## Co2AlSi (Fm-3m)
MACE-MPA-0 (machine-learned potential) results
modulus of rigidity (Hill average): 101.7 GPa
isotropic Young's modulus in the Voigt–Reuss–Hill (VRH) scheme: 266.3 GPa
C11: 319.5 GPa
C12: 189.7 GPa
C44: 137.4 GPa
polycrystalline Poisson's ratio ν (Hill average): 0.309

## Ti2V3 (Fmmm)
MACE-MPA-0 (machine-learned potential) results
formation enthalpy: 0.07 eV atom⁻¹

## Fe4Mo (Fmmm)
r2SCAN meta-GGA results
remark: doubtful
net magnetization: 1.86 μB per atom

## Cs2Cu2SSe (Amm2)
DFT (PBEsol) results
Debye temperature from elastic constants: 130.5 K

## MgSnZr2 (P4/mmm)
DFT (PBEsol) results
C13: 75.18 GPa
C33: 132.7 GPa
C44: 79.71 GPa
polycrystalline Poisson's ratio ν (Hill average): 0.283
longitudinal sound speed in the polycrystalline material: 4.953 km s⁻¹
isotropic aggregate VS: 2.726 km s⁻¹

## LaRhSi2 (R-3m)
PET-OMAD-S (machine-learned potential) results
bulk modulus: 116 GPa

## LiRhS2 (P-3m1)
AM05 results
me*: 0.60 m₀

## Au2PdSn4 (R-3m)
optB88-vdW results
average DOS within approximately ±0.2 eV of the Fermi level: 0.454 states/eV per atom

## Na2Li2BaP2 (R-3m)
DFT (PBEsol) results
bulk modulus: 36 GPa

## Lu2Si2O7 (C2/m)
DFT (PBEsol) results
volume per atom: 12.6 Å³/atom
measured: volume = 12.51 Å³/atom (293 K, diffraction)

## InRu2Ti (Fm-3m)
r2SCAN meta-GGA results
total EPC strength λ: 0.564
mean free path le of conduction electrons at 300 K: 3.416 nm

## CaK4Se2SnTe2 (Pm)
HSE06 hybrid DFT results
computed minimum direct band gap: 1.870 eV

## ZnMoN2 (P63/mmc)
DFT (PBEsol) results
remark: doubtful: the gap is so narrow that the bands may be inverted
harmonic mean of the directional hole effective masses: 0.801 m₀

## CLa2Se (P63/mmc)
r²SCAN+D3(BJ)-ATM+SOC results
volume per atom: 24.8 Å³/atom

## Ca6HfO8 (Fm-3m)
r2SCAN meta-GGA results
calculated density: 4.199 g/cm^3
average nearest-neighbour interatomic distance: 2.250 Å
unit-cell edge length a: 9.529 Å
mean bond length between the Hf site and its 6 nearest neighbours: 2.099 Å

## Li3Te4V (P-43m)
r2SCAN meta-GGA results
calculated density: 3.391 g/cm^3
average nearest-neighbour interatomic distance: 2.605 Å
unit-cell edge length a: 6.582 Å
mean bond length between the Li site and its 4 nearest neighbours: 2.756 Å

## CsP3Zn4 (R-3m)
PET-OMat-S+D3(BJ) (machine-learned potential) results
volume per atom: 20.9 Å³/atom
measured: CsP3Zn4 (P4/mmm): volume = 21.56 Å³/atom (200 K, diffraction)

## AgAuZn4Zr6 (I4/mmm)
TM results
remark: doubtful: the cells may differ in a second way, such as a distortion that only some of them made, so their differences needn't come from the stated change
average DOS within approximately ±0.4 eV of the Fermi level: 0.908 states/eV per atom

## Hg4MgS5 (R3m)
DFT (PBEsol) results
remark: without LO-TO splitting
top zone-centre optical mode: 346 cm-1

## BiKSr (P4/nmm)
MACE-MPA-0 (machine-learned potential) results
ω_max(Γ) of the simulation cell: 128.1 cm-1

## AlAs4GaInV (Pm)
MACE-MPA-0 (machine-learned potential) results
formation enthalpy: -0.18 eV atom⁻¹

## NbCuNi6 (Cmmm)
r2SCAN meta-GGA results
first-shell Nb bond distance (max.): 2.552 Å

## SiSn (Cm)
r²SCAN+SOC results
average DOS within approximately ±0.2 eV of the Fermi level: 0.031 states/eV per atom

## GaGeKS4 (I-4), in the unit cell of KGaSnS4
HSE06 hybrid DFT results
minimum optical phonon frequency ω_min at the Γ point (imaginary modes negative): 71.87 cm-1

## K4SSe3 (P3m1)
r2SCAN meta-GGA results
formation enthalpy: -1.11 eV atom⁻¹

## face-centered tetragonal In
DFT (PBEsol) results
volume per atom: 25.5 Å³/atom
measured: volume = 26.14 Å³/atom (diffraction)

## AlAsGaN (Pmn21)
MACE-MPA-0 (machine-learned potential) results
Debye temperature from elastic constants: 352.7 K

## CuC2NH2Br (P-1), biaxially strained by -2.4% in the (010) plane
rev-vdW-DF2 results
volume per atom: 13.5 Å³/atom
measured: unstrained CuC2NH2Br (P-1): volume = 13.89 Å³/atom (120 K, diffraction)

## CoPtCu2 (C2/m)
HSE06 hybrid DFT results
average DOS within approximately ±0.4 eV of the Fermi level: 0.343 states/eV per atom
spin polarisation near the Fermi level: -28.04 %
largest on-site spin moment: 2.198 Bohr magnetons

## PbS2SeTeZn3 (Pm)
DFT-LDA results
ΔE_mix vs. Pm PbZn3TeSe3 and Pm PbZn3TeS3: 13.92 meV/atom

## S3SeZr4 (I4mm)
PET-OMAD-S (machine-learned potential) results
volume per atom: 17.9 Å³/atom

## α-rhombohedral B, at p = 10 GPa
r2SCAN meta-GGA results
remark: without LO-TO splitting
top zone-centre optical mode: 1248 cm-1